Computed values

| Compound | Space group | System | measured | Method | Remark | Result |
|---|---|---|---|---|---|---|
| TiCoGeSi (100) | Pmn2_1, #31 | t_film = 5.7 Å | - | v2-sregTM | - | vacuum work function 4.53 eV |
| L12 MnNi3 | Pm-3m | Sn substituting for Ni, 1 in 24 | - | r²SCAN | doubtful | substitution energy 0.32 eV |
| SrPdAuGa2 | Cmme | neutral Pd vacancy, 30-atom cell, from the pure elements | - | rev-vdW-DF2 | doubtful: it includes the strain energy of another functional's geometry | ΔEf 1.21 eV |
| Nb2Sn3S7Se3 | Cm, #8 | - | - | HSE06+D3(BJ) | - | computed minimum direct band gap 0.471 eV |
| EuHBr | P4/nmm, #129 | - | - | HSE06 | - | largest local magnetic moment (spin contribution) 6.716 μB |
| BaRhB | P4/nmm | - | - | r²SCAN | - | N(E) within ~0.4 eV of EF 0.551 states/eV per atom |
| TiIrP | Pnma, #62 | neutral titanium on the iridium site, supercell size: 24 atoms | - | r²SCAN | - | average outward relaxation of the first-neighbor shell around the defect -0.011 Å; largest displacement of a host atom 0.103 Å |
| Sc2ZnO4 | Fd-3m, #227 | indium on the scandium site, 1 in every 8 substituted | - | DD-r2SCANH | - | computed maximum gap around the Fermi energy 5.909 eV; computed HOMO-LUMO gap 5.909 eV |
| BaH2TeO2F4 (100) | Pmn2_1, #31 | t_film = 16.4 Å | bulk BaH2TeO2F4 (Pmn21): optical gap 5.9 eV | HISS | - | computed minimum direct band gap 7.126 eV |
| SnHgS2 (11-20) | P-3m1, #164 | t_film = 5.4 Å | - | rev-vdW-DF2 | - | computed minimum direct band gap 0.910 eV |
| MgScCu2 (110) | Fm-3m, #225 | t_film = 8.9 Å | - | HSEsol | - | vacuum work function 3.59 eV |
| Zr4Co7Ge6 | Im-3m, #229 | neutral cobalt on the zirconium site, supercell size: 34 atoms | - | PBEsol | - | N(E) within ~0.4 eV of EF 0.599 states/eV per atom; DOS spin polarization near EF -8.17 %; total spin magnetic moment of the cell 1.802 μB; largest local magnetic moment (spin contribution) 1.381 μB |
| LiCrSe2 | R-3m, #166 | - | - | r²SCAN | - | reciprocal of the direction-averaged inverse hole effective mass 0.797 m₀; largest local magnetic moment (spin contribution) 3.074 μB |
| Sr2MgAu3Al4 | C222, #21 | silicon on the aluminum site (site 1 of 3), 1 in every 12 substituted | - | HSE06 | - | N(E) within ~0.4 eV of EF 0.397 states/eV per atom |
| Ba2Pd4SbS7 | P1, #1 | dopants far apart | - | PBEsol | doubtful: the reference from which the result counts may be unsound | pair interaction energy (negative = attractive) -1.123 eV |
| Cu2ZnGeTe4 | I-42m | Co substituting for Cu, 1 in 8 | - | PET-OMat-S (machine-learned potential) | - | substitution energy 0.72 eV |
| Ti4Rh3Co | P4/mmm, #123 | - | - | PBEsol | doubtful | DOS spin polarization near EF 4.81 % |
| Ti4TaAl5 | P4/mmm | (110) surface, 4.0 Å film | - | PBEsol | - | vacuum work function 4.02 eV |
| RbKAuP | Amm2 | Sn substituting for P (4-fold site), 1 in 8 | - | HISS | - | computed maximum gap around the Fermi energy 0.749 eV; computed HOMO-LUMO gap 0.646 eV; total spin magnetic moment of the cell 1 μB; largest local magnetic moment (spin contribution) 0.185 μB |
| ordered In0.2Ga0.2Al0.6P (100) | Imm2, #44 | t_film = 5.9 Å | - | r2SCAN+SOC | doubtful: it includes the strain energy of another functional's geometry | E_surf 1.00 J/m² |
| FeCoPt2 (010) | Cm, #8 | t_film = 6.7 Å | - | r²SCAN | - | net spin moment 1.54 μB per atom |
| chalcopyrite CuAlSe2 | I-42d, #122 | carbon on the selenium site, x_C = 3.12% | undoped CuAlSe2 (I-42d): band gap 2.67 eV (295 K) | DD-RSH-CAM | - | computed maximum gap around the Fermi energy 2.031 eV; largest local magnetic moment (spin contribution) 0.017 μB |
| Sc3Se (001) | Cmcm, #63 | t_film = 16.9 Å | - | LDA | - | vacuum work function 3.21 eV |
| YCd2BiO6 | R3, #146 | neutral oxygen interstitial, supercell size: 30 atoms | - | HSE06 | - | computed HOMO-LUMO gap 2.070 eV |
| KHO | P2_1/c, #14 | neutral oxygen vacancy defect, 24-atom supercell, referenced to the pure elements | - | r²SCAN | - | ΔEf 3.92 eV |
| ScMnFe2C | P4/mmm, #123 | - | - | PBEsol | - | a-axis length 3.806 Å; lattice parameter c 3.796 Å |
| Mg3BN3 | P4/mmm | Ge substituting for B, 1 in 8 | - | AM05 | doubtful | total spin magnetic moment of the cell 0.004 μB; largest local magnetic moment (spin contribution) 0.004 μB |
| Y6As5Bi (010) | C2/m, #12 | t_film = 18.6 Å | - | r²SCAN | - | N(E) within ~0.2 eV of EF 0.136 states/eV per atom |
| YTl2GaI6 | R3 | neutral H interstitial, 30-atom cell | - | DSH | - | computed HOMO-LUMO gap 1.856 eV; total spin magnetic moment of the cell 1 μB; largest local magnetic moment (spin contribution) 0.329 μB |
| Zr2ZnAl | I4/mmm, #139 | lead on the aluminum site, 1 in every 8 substituted | - | PBEsol | - | N(E) within ~0.4 eV of EF 0.730 states/eV per atom |
| MgIr2In | Fm-3m | (110) surface, 11.1 Å film | - | r2SCAN+SOC | doubtful: it includes the strain energy of another functional's geometry | E_surf 1.81 J/m² |
| HfZr2 | P6/mmm, #191 | - | - | optB88-vdW | - | N(E) within ~0.4 eV of EF 0.917 states/eV per atom |